| crystal | space group | case | experiment | functional | remark | result |
|---|---|---|---|---|---|---|
| YAgSi | P-62m | - | - | r²SCAN | - | density ρ 6.226 g cm⁻³; mean nearest-neighbor separation 2.778 Å; length of lattice vector a 7.038 Å; lattice constant c 4.194 Å; ⟨d⟩ from the Si site to its 9 NNs 2.855 Å |
| LiAgH2O2 | Pm | - | - | PBEsol | - | density ρ 4.053 g cm⁻³; mean nearest-neighbor separation 1.361 Å; length of lattice vector a 3.536 Å; lattice parameter b 3.263 Å; lattice constant c 5.316 Å; lattice angle β of the conventional cell 96.16 ° |
| CdAg2Sn | F-43m | - | - | PBEsol | - | density ρ 9.380 g cm⁻³; mean nearest-neighbor separation 2.951 Å; length of lattice vector a 6.814 Å; ⟨d⟩ from the Ag site to its 8 NNs 2.951 Å |
| ordered Cd0.2Mg0.8S0.6Se0.4 | R3m | - | - | r²SCAN | - | density ρ 3.136 g cm⁻³; mean nearest-neighbor separation 2.487 Å; length of lattice vector a 4.115 Å; lattice constant c 50.24 Å; ⟨d⟩ from the Mg site to its 4 NNs 2.512 Å |
| InAl2Sb3 | P3m1 | - | - | PBEsol | - | density ρ 4.808 g cm⁻³; mean nearest-neighbor separation 2.683 Å; length of lattice vector a 4.430 Å; lattice constant c 10.85 Å; ⟨d⟩ from the Sb site to its 4 NNs 2.714 Å |
| Cd2AuAg | Fm-3m | - | a = 6.646 Å (diffraction) | LDA | - | density ρ 12.58 g cm⁻³; mean nearest-neighbor separation 2.832 Å; length of lattice vector a 6.539 Å; ⟨d⟩ from the Cd site to its 8 NNs 2.832 Å |
| Bi5SbSe6 | P3m1 | - | - | PBE+D3(BJ) | - | density ρ 7.891 g cm⁻³; mean nearest-neighbor separation 2.923 Å; length of lattice vector a 4.191 Å; lattice constant c 22.69 Å; mean first-shell distance at the Se site 3.052 Å |
| magnesium silicon arsenide (MgSiAs2) | Pna2_1 | - | - | PBE | - | density ρ 3.481 g cm⁻³; mean nearest-neighbor separation 2.432 Å; length of lattice vector a 6.913 Å; lattice parameter b 8.377 Å; lattice constant c 6.663 Å; ⟨d⟩ from the As site to its 4 NNs 2.510 Å |
| ordered HfNiGe0.5Si1.5 | Pm | - | - | PBE | - | density ρ 8.485 g cm⁻³; mean nearest-neighbor separation 2.460 Å; length of lattice vector a 6.060 Å; lattice parameter b 3.028 Å; lattice constant c 6.733 Å; lattice angle β of the conventional cell 90.59 ° |
| ordered PbZr0.5Hf0.5O3 | P4/mmm | - | - | LDA | - | density ρ 9.426 g cm⁻³; mean nearest-neighbor separation 2.212 Å; length of lattice vector a 4.095 Å; lattice constant c 8.193 Å; ⟨d⟩ from the Hf site to its 6 NNs 2.043 Å |
| ReNiBi | F-43m | - | - | PBEsol | - | density ρ 13.75 g cm⁻³; mean nearest-neighbor separation 2.611 Å; length of lattice vector a 6.030 Å; ⟨d⟩ from the Bi site to its 4 NNs 2.611 Å |
| ordered In0.5Ga0.25Al0.25P | P1 | P1 order with 58% unlike pairs | - | PBEsol | - | density ρ 4.117 g cm⁻³; mean nearest-neighbor separation 2.405 Å; length of lattice vector a 7.685 Å; lattice parameter b 7.697 Å; lattice constant c 7.987 Å |
| MnCo3 | Pm-3m | - | - | PBEsol | not the ground state; doubtful | density ρ 9.678 g cm⁻³; mean nearest-neighbor separation 2.413 Å; length of lattice vector a 3.413 Å; shortest interatomic distance involving Co 2.413 Å |
| CuAg | Pm-3m | - | CuAg (amorphous): density 9.75 g/cm³ (metallic glass) | PBEsol | - | density ρ 10.16 g cm⁻³; mean nearest-neighbor separation 2.630 Å; length of lattice vector a 3.037 Å; ⟨d⟩ from the Ag site to its 8 NNs 2.630 Å |
| Zr6BiSb | P-6m2 | - | - | PBE | - | density ρ 8.059 g cm⁻³; mean nearest-neighbor separation 3.131 Å; length of lattice vector a 6.320 Å; lattice constant c 5.230 Å; ⟨d⟩ from the Zr site to its 12 NNs 3.172 Å |
| NbMoCSi | P3m1 | - | - | PBEsol | - | density ρ 7.337 g cm⁻³; mean nearest-neighbor separation 2.292 Å; length of lattice vector a 2.973 Å; lattice constant c 6.768 Å; ⟨d⟩ from the Nb site to its 3 NNs 2.256 Å |
| PbBeS2 | P-6m2 | - | - | r²SCAN+rVV10 | - | density ρ 4.703 g cm⁻³; mean nearest-neighbor separation 2.341 Å; length of lattice vector a 3.588 Å; lattice constant c 17.76 Å; ⟨d⟩ from the Be site to its 3 NNs 2.072 Å |
| AlB2-type hafnium diboride | - | - | density 11.2 g/cm³ (AlB2 type, X-ray density), a = 3.142, c = 3.476 Å | PBEsol | - | density ρ 11.38 g cm⁻³; mean nearest-neighbor separation 2.036 Å; length of lattice vector a 3.127 Å; lattice constant c 3.447 Å; ⟨d⟩ from the Hf site to its 12 NNs 2.496 Å |
| SnHf3O8 | P3m1 | - | - | PBEsol | - | density ρ 3.665 g cm⁻³; mean nearest-neighbor separation 1.928 Å; length of lattice vector a 6.306 Å; lattice constant c 10.29 Å; ⟨d⟩ from the Hf site to its 4 NNs 1.930 Å |
| ordered Cd0.5Zn0.5S | P3m1 | - | - | PBEsol | - | density ρ 4.587 g cm⁻³; mean nearest-neighbor separation 2.372 Å; length of lattice vector a 3.935 Å; lattice constant c 6.529 Å; ⟨d⟩ from the S site to its 4 NNs 2.426 Å |
| MgHgZnTe3 | C222 | - | - | PBEsol | - | density ρ 5.848 g cm⁻³; mean nearest-neighbor separation 2.718 Å; length of lattice vector a 6.310 Å; lattice parameter b 19.27 Å; lattice constant c 6.289 Å |
| beta-Ge3N4 | P63/m | - | a = 8.038, c = 3.074 Å (powder); Ge3N4 (phase not stated): density 5.25 g/cm³ (300 K) | PBE | - | density ρ 5.146 g cm⁻³; mean nearest-neighbor separation 1.849 Å; length of lattice vector a 8.106 Å; lattice constant c 3.106 Å; ⟨d⟩ from the Ge site to its 4 NNs 1.852 Å |
| Pb2CGe | Cm | - | - | PBE | - | density ρ 8.053 g cm⁻³; mean nearest-neighbor separation 2.452 Å; length of lattice vector a 13.77 Å; lattice parameter b 4.079 Å; lattice constant c 7.429 Å; lattice angle β of the conventional cell 99.30 ° |
| ZrTe2 | Fd-3m | - | ZrTe2 (P-3m1): density 6.38 g/cm³ | PBEsol | - | density ρ 6.438 g cm⁻³; mean nearest-neighbor separation 2.885 Å; length of lattice vector a 11.27 Å; ⟨d⟩ from the Zr site to its 6 NNs 2.885 Å |